At the rVV10 level, cadmium antimonide (Pbca) shows a stiffness matrix element C33 of 63.1 GPa, a stiffness matrix element C44 of 11.8 GPa and a stiffness matrix element C66 of 17.7 GPa.
Experimentally, TiCo (Pm-3m) has a C44 of 68 GPa (rectangular parallelepiped resonance). According to PBE0, B2 TiCo (Pm3̄m) has a stiffness matrix element C33 of 284 GPa, a stiffness matrix element C44 of 118 GPa and a stiffness matrix element C66 of 118 GPa.
According to BEEF-vdW, rock-salt LaS (Fm-3m) has a stiffness matrix element C33 of 186 GPa, a stiffness matrix element C44 of 22.9 GPa and a stiffness matrix element C66 of 22.9 GPa.
Experimentally, Er (P63/mmc) has a C33 of 85.5 GPa (hcp, single crystal, 298 K) and a C44 of 27.4 GPa (single crystal). According to revTPSS, erbium (P6₃/mmc) has a stiffness matrix element C33 of 95.4 GPa, a stiffness matrix element C44 of 30.7 GPa and a stiffness matrix element C66 of 31.5 GPa.
In experiments on LuNi2B2C (I4/mmm), the C33 is 306.8 GPa (77 K, ultrasonic phase method), the C44 is 59.7 GPa (77 K, ultrasonic phase method) and the C66 is 157.1 GPa (77 K, ultrasonic phase method). According to PBEsol, lutetium nickel borocarbide (I4/mmm) has a stiffness matrix element C33 of 330 GPa, a stiffness matrix element C44 of 59.0 GPa and a stiffness matrix element C66 of 155 GPa.
When KMgF3 (Pm-3m) is measured, the C44 is 50 GPa (298 K, ultrasonic pulse superposition). According to HSE06+D3, perovskite potassium magnesium fluoride has a stiffness matrix element C33 of 152 GPa, a stiffness matrix element C44 of 51.0 GPa and a stiffness matrix element C66 of 51.0 GPa.
According to vdW-DF-cx, famatinite-type Cu₃SbSe₄ has a stiffness matrix element C33 of 81.2 GPa, a stiffness matrix element C44 of 27.1 GPa and a stiffness matrix element C66 of 24.4 GPa.
According to r²SCANh, α-arsenic telluride has a stiffness matrix element C33 of 31.4 GPa, a stiffness matrix element C44 of 24.6 GPa and a stiffness matrix element C66 of 6.5 GPa.
According to BLYP, NaNO2 (Imm2) has a stiffness matrix element C33 of 52.6 GPa, a stiffness matrix element C44 of 10.9 GPa and a stiffness matrix element C66 of 10.3 GPa.
At the revTPSS level, Bi1 Mn2 O5 (Pbam) shows a stiffness matrix element C33 of 279 GPa, a stiffness matrix element C44 of 81.0 GPa and a stiffness matrix element C66 of 67.8 GPa.
In the lab, UO2 (Fm-3m) shows a C44 of 64.1 GPa (fluorite, single crystal). At the PBE level, uranium dioxide (Fm3̄m) shows a stiffness matrix element C33 of 372 GPa, a stiffness matrix element C44 of 67.1 GPa and a stiffness matrix element C66 of 67.1 GPa.
At the revPBE+D3 level, C15 ZrMo₂ (Fd3̄m) shows a stiffness matrix element C33 of 278 GPa, a stiffness matrix element C44 of 71.1 GPa and a stiffness matrix element C66 of 71.1 GPa.
Measurements on Ni3Al (Pm-3m) find a C44 of 124 GPa (single crystal). According to MS2, gamma′-trinickel aluminide (Pm3̄m) has a stiffness matrix element C33 of 286 GPa, a stiffness matrix element C44 of 159 GPa and a stiffness matrix element C66 of 159 GPa.
When CdTe (F-43m) is measured, the C44 is 20.4 GPa (cubic). According to BLYP, cadmium telluride has a stiffness matrix element C33 of 40.2 GPa, a stiffness matrix element C44 of 17.8 GPa and a stiffness matrix element C66 of 17.8 GPa.
According to revTPSS, Cu2 Y1 (Imma) has a stiffness matrix element C33 of 135 GPa, a stiffness matrix element C44 of 16.3 GPa and a stiffness matrix element C66 of 15.6 GPa.
At the PBE0 level, CoF2 (P42/mnm) shows a stiffness matrix element C33 of 202 GPa, a stiffness matrix element C44 of 39.8 GPa and a stiffness matrix element C66 of 86.7 GPa.
According to BLYP, LaNiO2 (P4/mmm) has a stiffness matrix element C33 of 230 GPa, a stiffness matrix element C44 of 30.5 GPa and a stiffness matrix element C66 of 75.0 GPa.
At the BEEF-vdW level, 312 MAX phase Ti₃GeC₂ shows a stiffness matrix element C33 of 325 GPa, a stiffness matrix element C44 of 132 GPa and a stiffness matrix element C66 of 131 GPa.
In experiments on GaP (F-43m), the C44 is 71.6 GPa (cubic, single crystal, 298 K). According to PBEsol, gallium phosphide has a stiffness matrix element C33 of 134 GPa, a stiffness matrix element C44 of 67.5 GPa and a stiffness matrix element C66 of 67.5 GPa.
In experiments on Y2O3 (Ia-3), the C44 is 67 GPa (cubic, single crystal, 298 K). According to B3LYP, cubic yttrium oxide (Ia3̄) has a stiffness matrix element C33 of 219 GPa, a stiffness matrix element C44 of 75.0 GPa and a stiffness matrix element C66 of 75.0 GPa.
According to revPBE, BIBO (bismuth triborate) (remark: it relaxed far from the starting structure) has a stiffness matrix element C33 of 117 GPa, a stiffness matrix element C44 of 6.7 GPa and a stiffness matrix element C66 of 61.7 GPa.
According to r²SCAN+D3, nickelphosphide (trinickel phosphide) has a stiffness matrix element C33 of 313 GPa, a stiffness matrix element C44 of 73.1 GPa and a stiffness matrix element C66 of 87.3 GPa.
At the LDA level, iron oxychloride (Pmmn) shows a stiffness matrix element C33 of 39.9 GPa, a stiffness matrix element C44 of 15.2 GPa and a stiffness matrix element C66 of 34.1 GPa.
Measurements on AlSb (F-43m) find a C44 of 41.6 GPa (cubic ZnS structure). According to PBE0, aluminum antimonide has a stiffness matrix element C33 of 88.1 GPa, a stiffness matrix element C44 of 42.1 GPa and a stiffness matrix element C66 of 42.1 GPa.
According to rev-vdW-DF2, MnP-type nickel monosilicide (Pnma) has a stiffness matrix element C33 of 233 GPa, a stiffness matrix element C44 of 107 GPa and a stiffness matrix element C66 of 128 GPa.
According to PBE0, monticellite (CaMgSiO4) (Pnma) has a stiffness matrix element C33 of 229 GPa, a stiffness matrix element C44 of 62.1 GPa and a stiffness matrix element C66 of 52.4 GPa.
According to r²SCAN, BaV₂O₆·H₂O (P2₁2₁2₁) has a stiffness matrix element C33 of 33.5 GPa, a stiffness matrix element C44 of 15.4 GPa and a stiffness matrix element C66 of 27.2 GPa.
At the PBE0 level, calcium metagermanate perovskite (Pnma) shows a stiffness matrix element C33 of 354 GPa, a stiffness matrix element C44 of 135 GPa and a stiffness matrix element C66 of 151 GPa.
According to optB86b-vdW, zinc-blende cadmium selenide has a stiffness matrix element C33 of 59.1 GPa, a stiffness matrix element C44 of 20.6 GPa and a stiffness matrix element C66 of 20.6 GPa.
Experiment gives ZnS (P63mc) a C33 of 140 GPa (single crystal, ultrasonic), a C44 of 28.6 GPa and a C66 of 32.4 GPa. According to HSE06, wurtzite zinc sulfide has a stiffness matrix element C33 of 143 GPa, a stiffness matrix element C44 of 29.1 GPa and a stiffness matrix element C66 of 33.5 GPa.
In the lab, Tm (P63/mmc) shows a C33 of 81.5 GPa (ultrasonic velocities at room temperature) and a C44 of 28.2 GPa (ultrasonic velocities at room temperature). According to MS2, hcp thulium (P6₃/mmc) has a stiffness matrix element C33 of 96.9 GPa, a stiffness matrix element C44 of 32.4 GPa and a stiffness matrix element C66 of 33.5 GPa.
At the optB88-vdW level, L12 NbRh₃ shows a stiffness matrix element C33 of 401 GPa, a stiffness matrix element C44 of 176 GPa and a stiffness matrix element C66 of 176 GPa.